cubic EuSrHfZrO₆ in F4̄3m, No. 216; r²SCAN; volume: 14.0 Å³/atom
monoclinic SnSi₅Ge₆ in Pm, No. 6, -0.8% uniaxial strain parallel to [100]; GGA-PBE; volume: 23.0 Å³/atom
orthorhombic tridymite (silicon(IV) oxide) in C222₁, No. 20, (001) biaxial strain, ε = +1.2%; PET-MAD-S 1.6 (machine-learned potential); volume: 15.2 Å³/atom; vs measured: unstrained SiO2 (C2221): volume = 15.08 Å³/atom (diffraction)
tetragonal MgSnO₂ in P4mm, No. 99, under 2 GPa pressure; PBE+D3(BJ); volume: 15.8 Å³/atom
MgZnO2 in R-3m, -2% uniaxial strain along [0001]; PET-OMAD-S (machine-learned potential); volume: 9.4 Å³/atom
orthorhombic ReAl₆ in Cmcm, No. 63, +0.8% uniaxial strain parallel to [100]; GGA-PBE; volume: 16.5 Å³/atom
AsAl2BN4 in Pm; GGA-PBEsol; volume: 9.5 Å³/atom
trigonal ordered CdS₀.₅Se₀.₅ in P3m1, No. 156; MACE-MPA-0+D3(BJ) (machine-learned potential); volume: 27.1 Å³/atom
monoclinic ordered Ga₁.₅Al₀.₅AsBi in Pm, No. 6, (001) biaxial strain, ε = -2%; PET-MAD-S 1.6 (machine-learned potential); volume: 26.4 Å³/atom
CoTi in Pm-3m; GGA-PBE; volume: 13.3 Å³/atom
rhombohedral diiron trioxide in R3̄c, No. 167, +2% uniaxial strain parallel to [112̄0]; GGA-PBE; volume: 8.8 Å³/atom; vs measured: unstrained Fe2O3 (R-3c): volume = 10.04 Å³/atom (diffraction)
tetragonal Ni₂CuZn₃ in P4/mmm, No. 123, (110) biaxial strain, ε = -1%; GGA-PBEsol; volume: 11.7 Å³/atom
trigonal ordered CuTe₀.₅Se₀.₅ in P3m1, No. 156; MACE-MPA-0 (machine-learned potential); volume: 22.3 Å³/atom
rhombohedral GeSb₂S₄ in R3m, No. 160; DFT-LDA; volume: 21.6 Å³/atom
trigonal BiGaSe₂Te in P3m1, No. 156; r2SCAN+D3(BJ); volume: 27.0 Å³/atom
tetragonal Ca₃Zr₃Sn₂C₂ in P4̄m2, No. 115; RPBE; volume: 21.9 Å³/atom
CoNiSn2 in Pmm2, +1.2% uniaxial strain along [100]; MACE-MPA-0 (machine-learned potential) (remark: doubtful: it relaxed to a cell whose proportions differ from the given one's by over 8%); volume: 16.9 Å³/atom
rhombohedral ordered Ge₀.₇₅Si₀.₂₅ in R3m, No. 160; Tersoff (force field); volume: 21.9 Å³/atom
Mo2IrCu in Pmm2, at 8 GPa; SevenNet-0 (machine-learned potential); volume: 14.0 Å³/atom
cubic Sr₂NbInO₆ in Fm3̄m, No. 225, under 1.5 GPa pressure; GGA-PBE; volume: 13.9 Å³/atom; vs measured: Sr2NbInO6 (P21/c) at ambient pressure: volume = 13.36 Å³/atom (diffraction)
CrMoN2 in P-3m1, +1% biaxial strain in the (10-10) plane; GGA-PBE (remark: doubtful); volume: 9.3 Å³/atom
tetragonal HfTiAg in I4mm, No. 107, (100) biaxial strain, ε = +0.5%; PET-MAD-S 1.6 (machine-learned potential); volume: 18.9 Å³/atom
cubic ordered Cd₀.₇₅Zn₀.₂₅Te in P4̄3m, No. 215; r²SCAN; volume: 33.2 Å³/atom
tetragonal ordered Sn₀.₇₅Si₀.₂₅ in P4̄m2, No. 115; GFN1-xTB (tight binding); volume: 30.6 Å³/atom
tetragonal BaMgBiCl in P4/nmm, No. 129, under 0.5 GPa pressure; RPBE; volume: 38.3 Å³/atom
monoclinic ordered SnS₁.₂₅Se₀.₂₅Te₀.₅ in Cm, No. 8, (010) biaxial strain, ε = +3%; GGA-PBEsol; volume: 26.9 Å³/atom
trigonal CdZn₅SeTe₅ in P3m1, No. 156, (112̄0) biaxial strain, ε = +2.4%; Stillinger-Weber (force field); volume: 28.9 Å³/atom
orthorhombic ordered Ta₀.₅Nb₀.₅WAl₆ in Pmmm, No. 47; GGA-PBEsol; volume: 15.3 Å³/atom
rhombohedral ordered Ge₀.₅Si₀.₅C in R3m, No. 160, under 2 GPa pressure; GFN1-xTB (tight binding); volume: 12.7 Å³/atom
trigonal lanthanum yttriate in P3m1, No. 156; SevenNet-l3i5 (machine-learned potential); volume: 15.3 Å³/atom
tetragonal hafnium(IV) silicate in I4₁md, No. 109; CHGNet 0.3.0 (machine-learned potential); volume: 10.3 Å³/atom; vs measured: HfSiO4 (I41/amd): volume = 10.73 Å³/atom (diffraction)
rhombohedral ordered ZnGa₀.₅In₁.₅O₄ in R3̄m, No. 166; AM05; volume: 12.2 Å³/atom